Computed values

## BN (Fmm2), ε_biax = +1.2% in the (010) plane
LDA results
remark: without LO-TO splitting
highest-frequency Γ mode without LO–TO splitting: 1351 cm⁻¹
expt.: unstrained BN (hexagonal, AA' stacking, P63/mmc): highest zone-centre phonon = 1367 cm⁻¹ (infrared spectroscopy)

## SnRuSr₂O₆ (C2/m), +1% [100] uniaxial strain, lateral dimensions fixed
PBEsol results
average DOS within approximately ±0.2 eV of the Fermi level: 0.492 states/eV per atom
spin polarisation near the Fermi level: -99.29 %
maximum spin magnetic moment on a single atom: 1.373 μB
energy difference ΔE with respect to the unstrained lattice: 0.869 meV per atom
uniaxial stress σ (positive in tension): 2.531 GPa

## La₃SrAs₃S (P6̄m2)
PBEsol results
formation energy from the elements: -1.4 eV per atom

## Ti₂CS₂ (I4/mmm), pressurized to 6 GPa
PBE+D3(BJ) results
change in cell volume: -10.15 %

## In₂Zn₃GeO₈ (Cm)
mBJ results
remark: doubtful
directionally averaged hole effective mass (harmonic mean): 1.785 m₀

## InGa2AlO6 (R3), -2% uniaxial strain along [0001]
MACE-MPA-0 (machine-learned potential) results
energy difference ΔE with respect to the unstrained lattice: 3.106 meV per atom
uniaxial stress σ (positive in tension): -4.819 GPa

## Al₃NiRu (I4mm), ε_biax = -2% in the (110) plane
SevenNet-l3i5 (machine-learned potential) results
mean atomic volume: 13 Å³/atom

## AuCu3-type Sn₃Th, ε_biax = -1% in the (001) plane
PBEsol results
computed VBM–CBM gap: 0.0 eV
expt.: unstrained Sn3Th (L1_2, Pm-3m): band gap = 0 eV (a metal, no gap)

## Hf₂GaLiO₆ (P4/mmm), lattice parameters set to LiGaTi₂O₆ values
PBEsol results
average DOS within approximately ±0.2 eV of the Fermi level: 0.357 states/eV per atom

## ordered In₀.₅Ga₀.₂₅Al₀.₂₅Sb (Pmm2)
LDA results
d_max from Sb to its first coordination shell: 2.779 angstrom

## Ti3Pb (P63/mmc), on the lattice of Ti3Al
PBEsol results
average DOS within approximately ±0.2 eV of the Fermi level: 0.977 states/eV per atom

## CoBa₂HgO₄ (P4/mmm)
RPBE+U results
net magnetization: 0.4 Bohr magnetons per atom

## VCrAs₂Cl₂ (P6̄m2), +1% [112̄0] uniaxial strain, lateral dimensions fixed
LDA results
remark: doubtful
net magnetization: 0.1 Bohr magnetons per atom

## Cu₂MgS₂Se (P3m1), pressurized to 2 GPa
LDA results
DOS at the Fermi level: 0.669 states/eV per atom

## InScO₃ (R3c)
r2SCAN results
bulk elastic modulus: 182 GPa

## PbTiSr₂O₆ (I4/m)
SevenNet-l3i5+D3(BJ) (machine-learned potential) results
remark: without LO-TO splitting
highest-frequency Γ mode without LO–TO splitting: 726 cm⁻¹